Simulation summary

Zn3Mg2Se4Te (Imm2) by vdW-DF3-opt1 => calculated E_gap 1.13 eV
Au2Nb5Ta3 (Amm2) by PET-OMat-S (machine-learned potential) => bulk modulus B0 171 GPa
LaBa2SbO6 (C2/m), with the lattice vectors of Ba2LaBiO6 by HSE => calculated E_gap 5.31 eV
SbVO4 (I41/amd) by WC (remark: doubtful: it includes the strain energy of another functional's geometry) => E_form -1.91 eV per atom
ZnO (F-43m), ε_[110] = -0.8%, uniaxial by HSE (remark: without LO-TO splitting) => highest-frequency Γ mode without LO–TO splitting 393 1/cm [experimental value: unstrained ZnO (P63mc): highest zone-centre phonon 551.7 cm⁻¹ (single crystal, 10 K, inelastic neutron scattering)]
Nb2S3Se (Pm) by rVV10 => atomic volume 20.8 Å3/atom
YBaSe2F (P4/mmm), -2% equibiaxial strain in (001) by BEEF-vdW => atomic volume 27.0 Å3/atom
Hf3N2 (R3m) by PET-MAD-S 1.6 (machine-learned potential) => E_form -1.52 eV per atom
MgCa4Sr (P4/mmm) by GAM => E_form 0.00 eV per atom
RhTi2 (I4/mmm) by GW (G₀W₀@PBEsol) => average Fermi velocity 4.473 10⁵ m/s
B5N2P2As (I-4m2), -3% uniaxial strain along [001], other dimensions held by GFN1-xTB (tight binding) => energy relative to the unstrained structure 11.18 meV atom⁻¹, uniaxial stress σ (positive in tension) -12.40 GPa
SnPtCuSc (F-43m) by PET-MAD-S 1.6 (machine-learned potential) => E_form -0.71 eV per atom
AlIn3P3As (R3m), with the lattice vectors of In3AlP3Sb by LDA => calculated lowest direct bandgap 0.356 eV
In2Sc6CN (Fm-3m) by PET-OMAD-S (machine-learned potential) => transverse acoustic velocity vT in polycrystalline form 4.103 km/s, Debye temperature from elastic wave velocities 516.3 K
MgCa2Te3 (P-3m1) by vdW-DF3-opt2 => elastic stiffness constant C13 28.00 GPa, elastic stiffness constant C33 73.41 GPa, elastic stiffness constant C44 30.88 GPa, Hill-averaged Poisson ratio 0.245, polycrystalline longitudinal sound velocity 4.144 km/s, transverse acoustic velocity vT in polycrystalline form 2.409 km/s
Cu2Mg2Ba3P4 (P-3m1) by MACE-MPA-0 (machine-learned potential) => E_form -0.82 eV per atom
In2BPSb2 (I-4m2) by r²SCAN => atomic volume 25.9 Å3/atom
MgSnN2 (I-42d) by PET-OMat-S (machine-learned potential) (remark: without LO-TO splitting) => highest-frequency Γ mode without LO–TO splitting 617 1/cm
AlGa2As3 (Cmc2_1) by GGA-PBEsol => effective mass of electrons 0.06 mₑ
AlNiTi (P6_3/mmc) by r2SCAN+rVV10 => E_form -0.51 eV per atom
AgLaYAl (F-43m) by HSE => lowest zone-centre optic mode frequency (negative when imaginary) 67.80 1/cm
WBaO4 (I4_1/amd) by vdW-DF3-opt1 => calculated E_gap 4.41 eV
CdRuSr2O6 (C2/m) by r²SCAN => atomic volume 13.4 Å3/atom
Al3CuLa (I4mm) by HISS => atomic volume 19.6 Å3/atom
Ga5NP4 (I-4) by GGA-PBEsol => calculated lowest direct bandgap 1.383 eV
Co2SrP2 (P3_221) by r²SCAN (remark: without LO-TO splitting) => highest-frequency Γ mode without LO–TO splitting 440 1/cm
Cu4ZrCd (F-43m) by PET-OMat-S (machine-learned potential) => bulk modulus B0 118 GPa
laitakarite (Bi4Se2S), under 3 GPa pressure by LDA (remark: without LO-TO splitting) => highest-frequency Γ mode without LO–TO splitting 222 1/cm
In3GaAsSb3 (Pm) by SOGGA => atomic volume 31.1 Å3/atom
CuLi5O4 (C2/m) by MACE-MPA-0 (machine-learned potential) => atomic volume 10.0 Å3/atom
NaTaOCl4 (C2) by rVV10 (remark: doubtful) => lowest zone-centre optic mode frequency (negative when imaginary) 15.93 1/cm
cubic GaAs, strained +0.75% in shear between [110] and [001] by GGA-PBEsol => lowest zone-centre optic mode frequency (negative when imaginary) 262.8 1/cm